Computed values

alpha-quartz GeO2 [P3121] | DFT (LDA) | lattice parameter a 4.889 Å | c 5.626 Å | ρ 4.476 g/cc | mean distance to the closest neighbouring atom 1.741 Å; vs experimental value: a = 4.987, c = 5.652 Å (alpha-quartz type, 300 K, diffraction), density = 4.228 g/cm³ (hexagonal, α-quartz type)
beta-Sn | MACE-MPA-0 (machine-learned potential) | atomic volume 28.4 Å³ per atom; vs experimental value: volume = 27.05 Å³/atom (diffraction)
ScNbGe2F6 [Amm2], constrained to the ScNbSn2F6 lattice | r2SCAN+rVV10 (remark: doubtful) | density of states within about 0.2 eV of the Fermi energy 0.267 states/eV per atom
CdPbSSe [R3m], (0001) biaxial strain, ε = +1.6% | DFT-PBEsol | atomic volume 24.1 Å³ per atom
ZrPt2Se6 [P-3m1] | DFT-PBEsol | density of states within about 0.2 eV of the Fermi energy 0.156 states/eV per atom
ordered Mg0.5Hg0.5Se [R3m], (10-10) biaxial strain, ε = -1% | HSE06@PBE | calculated band gap 1.12 eV
Mo3Ru6Ni [P3m1] | DFT-PBE | density of states within about 0.2 eV of the Fermi energy 1.068 states/eV per atom
ZnSnO3 [R32], (0001) biaxial strain, ε = -3.6% | DFT-PBE | lattice parameter a 5.154 Å | c 14.88 Å | ρ 6.758 g/cc | mean distance to the closest neighbouring atom 2.025 Å | smallest first-neighbour distance of zinc 2.010 Å | longest Zn bond length in the first coordination shell 2.010 Å